B2 RhFe (Pm-3m) by r2SCAN+SOC → N(E) within ~0.2 eV of E_F 0.860 states/eV per atom, largest local spin magnetic moment μ_spin 3.382 μ_B, magnitude of the largest atomic orbital magnetic moment 0.064 μ_B [experiment: ordered moment = 3 μB (CsCl structure, for Fe, neutron scattering)]
C2Cl4N3P (Cmcm) by r2SCAN+D3(BJ) (remark: doubtful) → conduction-band effective mass 4.37 m₀